At the PET-MAD-S 1.6 (machine-learned potential) level, ZrSnS4 [Imma] shows a modulus of rigidity (Hill average) of 25.85 GPa and a Hill-averaged Young's modulus of 64.61 GPa.
According to PBE, the (110) face of orthorhombic cobalt nickel boride (CoNi3B2) [Fmm2] (t_film = 7.3 Å) has a N(E) within ~0.2 eV of EF of 0.900 states/eV per atom, a spin polarization around the Fermi energy of -31.83 % and a largest single-site spin moment (m_max) of 1.122 μB.
According to r2SCAN, In2ScGaAl4O12 [P1] (remark: doubtful: two programs disagree under PBEsol) has a mean nearest-neighbour (NN) distance of scandium for a coordination number of 6 of 2.106 angstrom.
According to rev-vdW-DF2, a neutral Mo interstitial in hexagonal molybdenum tungsten sulfide (MoWS4) [P-6m2] (-1% biaxial strain in the (0001) plane, 24-atom supercell) (remark: doubtful) has a total spin magnetic moment of the cell of 0.343 μB and a largest single-site spin moment (m_max) of 0.169 μB.
According to PBEsol, orthorhombic tin tungsten oxide (SnWO5) [Pmc2_1] has an average electron effective mass of 0.41 mₑ.
At the MS2 level, the (100) alpha-cristobalite SiO2 surface (t_film = 7.6 Å) (remark: doubtful: it includes the strain energy of another functional's geometry) shows a γ_surf of 0.63 J/m^2. As measured, SiO2 (amorphous) has a mean surface energy of 0.259 J/m² (296 K, heat of solution).
At the PBE level, a 2D sheet of MgH2O2 shows a calculated largest gap near EF of 4.172 eV and a calculated energy separation between the highest filled and lowest empty states of 4.172 eV.
At the LDA level, tetragonal indium gallium aluminum arsenide (In3Ga2AlAs6) [P-4m2] shows a calculated largest gap near EF of 0.206 eV and a calculated energy separation between the highest filled and lowest empty states of 0.206 eV.
According to r2SCAN+D3(BJ), Hg at the Al position in rhombohedral Li-Al compound LiAl [R-3m] (doped at 1 in 16, biaxially strained by +2% in the (111) plane) has a N(E) within ~0.4 eV of EF of 0.119 states/eV per atom.
According to PBE, orthorhombic Hf2TeSO10 [Pmc2_1] has a crystallographic density Dx of 4.530 g/cc, a mean NN distance of 1.730 angstrom, a length of lattice vector a of 5.735 angstrom, a b of 7.186 angstrom, a unit cell dimension c of 12.04 angstrom and a mean nearest-neighbour (NN) distance of sulfur for a coordination number of 4 of 1.495 angstrom.
At the PBE level, the neutral O vacancy (next to 2 Ir and 1 Ru) in orthorhombic tungsten ruthenium iridium oxide (WRuIr2O8) [Pmmm] (periodic cell with 24 atoms) shows an average displacement of first-nearest-neighbor atoms away from the defect site of -0.032 angstrom and a largest host-atom relaxation distance of 0.102 angstrom.
At the r2SCAN level, a sheet of C2AsPTe shows a N(E) within ~0.4 eV of EF of 0.216 states/eV per atom.
At the PET-MAD-S 1.6 (machine-learned potential) level, orthorhombic InGa2P2As [Imm2] shows a modulus of rigidity (Hill average) of 39.84 GPa, a Hill-averaged Young's modulus of 100.2 GPa, a Poisson's ratio νH in the Hill approximation of 0.257, an empirical Vickers hardness estimate of 6.016 GPa, a longitudinal sound speed in the polycrystalline material of 5.069 km/s and a transverse sound velocity vt of the polycrystalline aggregate of 2.897 km/s.
At the MACE-MPA-0+D3(BJ) (machine-learned potential) level, brizziite (NaSbO3) shows an atomic volume of 12.9 A^3/atom. Measurements on it find a volume of 12.92 Å³/atom (diffraction).
At the PBEsol level, orthorhombic SnPbSi4Ge6 [C222] (remark: doubtful: it includes the strain energy of another functional's geometry) shows an alloy formation enthalpy from the I-4m2 parent compounds SnSi2Ge3 and PbSi2Ge3 of 0.916 meV atom⁻¹.
According to PBEsol, Hg at the Ga position (site 3 of 3) in rhombohedral indium gallium phosphide (InGa3P4) [R3m] (+3% biaxial strain in the (0001) plane (cubic {111}), 1 in 12 substituted) has a substitutional energy of 1.59 eV.
At the PBEsol level, the (110) tetragonal WGeSi surface [I4mm] (t_film = 9.2 Å) shows a γ_surf of 2.22 J/m^2.
According to SevenNet-0 (machine-learned potential), the (11-20) face of hexagonal yttrium gold germanide (YAuGe) [P6_3mc] (t_film = 8.9 Å) has a γ_surf of 0.95 J/m^2.
According to PBE0@PBE, monoclinic bismuth sulfide (Bi2S3) [C2/m] has a calculated band gap Eg of 1.67 eV. In experiments on Bi2S3 (orthorhombic, Pnma), the band gap is 1.3 eV.
According to r2SCAN, Br at the Cl position in rhombohedral Cu3TeS3Cl [R3m] (1 out of 4) has a calculated largest gap near EF of 1.048 eV and a calculated energy separation between the highest filled and lowest empty states of 1.048 eV.
At the HSE06@PBE level, a 2D sheet of monoclinic SnPtS2Se2 [Pm] (1-layer) (remark: doubtful) shows a CBM depth below vacuum of 4.34 eV.
At the PET-OMat-S (machine-learned potential) level, monoclinic SiGe3O8 [C2] shows an atomic volume of 15.5 A^3/atom.
According to HSE06@PBE, the (11-20) CuPt-ordered Ga2PAs surface [R3m] (t_film = 4.0 Å) has a calculated band gap Eg of 1.30 eV. When bulk GaP0.5As0.5 (alloy, F-43m) is measured, the band gap is 2.05 eV.
According to RPBE, cubic tin silicide (Sn5Si3) [P-43m] has a calculated band gap Eg of 0.00 eV.